Simulation summary

formula	space group	case	measured	method	remark	result
Mn1 Sb2 V1	P-3m1	-	-	GGA-PBEsol	-	DOS within ~0.2 eV of EF 0.884 states/eV per atom; avg. Fermi velocity vF 2.216 10⁵ m/s; spin polarization around the Fermi energy 29.54 %; max. atomic spin moment ms 2.913 Bohr magnetons
Ga2TeSe	P3m1	-	-	PBEsol+D3	-	G_VRH 18.57 GPa; E_VRH 46.21 GPa; C11 82.46 GPa; C12 24.29 GPa; C13 13.18 GPa
B2Al5As5Sb2	R3m	-	-	LDA	-	ΔHf -0.2 eV atom⁻¹
ordered Si0.5Ge0.25Sn0.25	P-4m2	under biaxial strain of +1.5% in the (001) plane, other dimensions fixed	-	GFN1-xTB (tight binding)	-	strain energy Es 5.547 meV/atom; half-trace of the in-plane stress tensor (compression negative) 2.278 GPa
8H-ZnS	P63mc	-0.8% biaxial strain in the (0001) plane	unstrained ZnS (8H, P63mc): band gap = 3.83 eV	GGA-PBE	-	theoretical band gap Eg 2.1 eV
In2Sb2SeTe5	-	sheet	-	GGA-PBE	doubtful	E_vac − EF 5.0 eV
4H-GeC	P63mc	-	-	LDA	-	theoretical band gap Eg 2.4 eV
c-BN	-	-1% equibiaxial strain in (001)	unstrained BN (F-43m): highest zone-centre phonon = 1054 cm⁻¹	GFN1-xTB (tight binding)	without LO-TO splitting	highest-frequency Γ mode without LO–TO splitting 1026 cm^-1
Co3 Mn3 Pt2	P4mm	+1% equibiaxial strain in (001)	-	GGA-PBE	not the ground state	unit cell dimension a 3.823 Å; cell parameter along the c axis 7.356 Å; density 11.30 g/cc; avg. NN distance rNN 2.575 Å; shortest Mn–neighbor distance in the first coordination shell 2.586 Å; maximum first-shell bond length around manganese 2.820 Å
Al2ScInN4	R3m	-	-	PET-MAD-S 1.6+D3(BJ) (machine-learned potential)	without LO-TO splitting	highest-frequency Γ mode without LO–TO splitting 755 cm^-1
Ga-II	I-43d	-0.5% equibiaxial strain in (111)	unstrained Ga (Cmce): band gap = 0 eV (a metal, no gap)	r²SCAN	-	theoretical band gap Eg 0.0 eV
Mo1 Nb1 Se2 Te2	P-6m2	-	-	rev-vdW-DF2	-	cell volume per atom 23 Å^3/atom
ordered InSe0.5S0.5	Pm	ordering with Pm symmetry, 61% of pairs unlike	-	PBE+D3(BJ)	-	ΔHf -0.5 eV atom⁻¹
ordered Sn1.5Ge1.5As4	R3	-3% strain along [0001], no Poisson relaxation	-	r²SCAN	-	strain energy Es 7.329 meV/atom; σ (uniaxial, tension positive) -3.118 GPa
H2 K1 Na1 S2	Pm	-	-	PET-OMat-S (machine-learned potential)	-	cell volume per atom 22 Å^3/atom
B2 AgGd	-	-	-	GGA-PBEsol	-	total magnetic moment per atom 3.6 μ_B/atom
ordered Cd0.5Zn0.5Te	Pmn2_1	+1% equibiaxial strain in (001)	-	HSE06@PBE	-	theoretical band gap Eg 1.6 eV
Ag4 Cu1 Ni1 Sn2	Pm	+0.8% equibiaxial strain in (100)	-	GGA-PBE	-	maximum first-shell bond length around nickel 3.202 Å; strain perpendicular to the (100) plane -1.101 %
Al1 B2 In1 N4	P3m1	-	-	PET-OMAD-S (machine-learned potential)	without LO-TO splitting	highest-frequency Γ mode without LO–TO splitting 1184 cm^-1
As3GaN4	P3m1	-	-	PBE+D3	-	theoretical band gap Eg 0.2 eV
CdCl2	P-3m1	-	CdCl2 (R-3m): volume = 24.94 Å³/atom (diffraction)	SevenNet-l3i5+D3(BJ) (machine-learned potential)	-	cell volume per atom 25 Å^3/atom
AlSb	F-43m	-	smallest direct gap = 2.3 eV	GW (G0W0@PBE)	-	theoretical smallest direct gap 2.162 eV
Si2 Ti1 V1	Pmm2	+1.2% equibiaxial strain in (010)	-	r²SCAN	-	unit cell dimension a 3.480 Å; b lattice parameter 7.388 Å; cell parameter along the c axis 8.573 Å; density 4.670 g/cc; avg. NN distance rNN 2.525 Å; shortest V–neighbor distance in the first coordination shell 2.495 Å
anti-rutile Ti2N	-	-	-	LDA	-	DOS within ~0.2 eV of EF 0.481 states/eV per atom
Ge2 N2 O1	Cmc2_1	+3% strain applied along the [010] axis	-	HSE06@PBE	-	theoretical band gap Eg 4.0 eV
C1 Hf2 Si1	R-3m	-	-	LAK	-	cell volume per atom 16 Å^3/atom
As2 Cd2 Sr1	P-3m1	-	-	r²SCAN	-	cell volume per atom 26 Å^3/atom
Hg3 Se1 Te2	P-3m1	-	-	GGA-PBEsol	-	ΔHf -0.1 eV atom⁻¹
Pb4 S1 Se1 Te2	Fmmm	-	-	AM05	doubtful: it includes the strain energy of another functional's geometry	E − E(Pmm2 ordering) -1.948 meV/atom
Cr1 S3 Sb1	-	isolated sheet, +1.2% in-plane biaxial strain	-	GGA-PBEsol	-	total magnetic moment per atom 0.6 μ_B/atom
Ge4 Ni2 Pd1 Pt1	Pm	+2.4% equibiaxial strain in (001)	-	GGA-PBEsol	-	cell volume per atom 15 Å^3/atom
In1 O4 Sc1 Zn1	R3m	+1% strain applied along the [11-20] axis	-	LDA	-	theoretical band gap Eg 1.9 eV